Calculated properties

crystal & symmetry & case & method & result & measured \\
\hline
CoAgSi2 & Pmn21 & at 6 GPa & r2SCAN & density of states N(E) averaged over approximately E$_{F}$ ± 0.2 eV 0.359 states/eV per atom & - \\
GaIn$_{2}$ & P$\bar{3}$m1, No. 164 & - & PBEsol & density of states N(E) averaged over approximately E$_{F}$ ± 0.2 eV 0.385 states/eV per atom; average Fermi velocity 13.27 10⁵ m/s & - \\
HfN$_{3}$TiZr & Imm2, No. 44 & - & PBE & density of states N(E) averaged over approximately E$_{F}$ ± 0.2 eV 0.378 states/eV per atom & - \\
Ga$_{3}$PdSr & Cmcm, No. 63 & uniaxially strained by +2% along [100] & PBEsol & density of states N(E) averaged over approximately E$_{F}$ ± 0.2 eV 0.302 states/eV per atom; E$_{strained}$ − E$_{unstrained}$ 2.206 meV/atom; uniaxial normal stress (compression negative) 1.613 GPa & - \\
HfSe$_{2}$SnTe$_{2}$ & - & atomically thin sheet, biaxial in-plane strain ε = +1.5% & PBE & density of states N(E) averaged over approximately E$_{F}$ ± 0.2 eV 0.279 states/eV per atom; mean normal membrane stress (tension positive) 0.854 N/m & - \\
Nb2S3Se & P3m1 & +2% biaxial strain in the (0001) plane, other dimensions held & PBE+D3(BJ) & density of states N(E) averaged over approximately E$_{F}$ ± 0.2 eV 0.921 states/eV per atom; E$_{strained}$ − E$_{unstrained}$ 9.982 meV/atom; mean in-plane stress σ$_{∥}$ (positive = tensile) 4.276 GPa & - \\
CrRu$_{3}$Si$_{4}$ & R3, No. 146 & - & r2SCAN & density of states N(E) averaged over approximately E$_{F}$ ± 0.2 eV 0.309 states/eV per atom; spin polarization near the Fermi level -64.95 %; largest local magnetic moment (spin contribution) 1.812 μ_B & - \\
RbLaAl2Ge2 & Pmm2 & - & PBE & density of states N(E) averaged over approximately E$_{F}$ ± 0.2 eV 0.482 states/eV per atom & - \\
CrGe$_{3}$La & P6$_{3}$/mmc, No. 194 & -1% equibiaxial strain in (0001) & r2SCAN+rVV10 & density of states N(E) averaged over approximately E$_{F}$ ± 0.2 eV 0.380 states/eV per atom; spin polarization near the Fermi level 40.31 %; largest local magnetic moment (spin contribution) 2.441 μ_B & unstrained CrGe3La (hexagonal perovskite, P63/mmc): ordered moment 1.4 μB (for Cr, 5 K, neutron powder diffraction) \\
HfMoS$_{3}$Te & P3m1, No. 156 & (0001) in-plane biaxial strain of +2%, no out-of-plane cell relaxation & optB88-vdW & density of states N(E) averaged over approximately E$_{F}$ ± 0.2 eV 0.251 states/eV per atom & - \\
LaO$_{2}$SeTi & P4/mmm, No. 123 & - & r2SCAN+rVV10 & density of states N(E) averaged over approximately E$_{F}$ ± 0.2 eV 0.372 states/eV per atom & - \\
AsBrW & P$\bar{6}$m2, No. 187 & - & PBEsol & density of states N(E) averaged over approximately E$_{F}$ ± 0.2 eV 0.756 states/eV per atom & - \\
PtSSe$_{3}$Zr & P3m1, No. 156 & - & LDA+SOC & density of states N(E) averaged over approximately E$_{F}$ ± 0.2 eV 0.209 states/eV per atom & - \\
Co$_{2}$NiPtSi$_{4}$ & Pm, No. 6 & shear strain of +4.5% between the [100] and [010] directions & PBE & density of states N(E) averaged over approximately E$_{F}$ ± 0.2 eV 0.278 states/eV per atom; E$_{strained}$ − E$_{unstrained}$ 9.648 meV/atom; shear component of the stress tensor 5.328 GPa & - \\
TaNb2VC2 & Cm & - & SCAN & density of states N(E) averaged over approximately E$_{F}$ ± 0.2 eV 0.315 states/eV per atom & - \\
HfSiTe & P4/nmm, No. 129 & - & PBE & density of states N(E) averaged over approximately E$_{F}$ ± 0.2 eV 0.173 states/eV per atom & - \\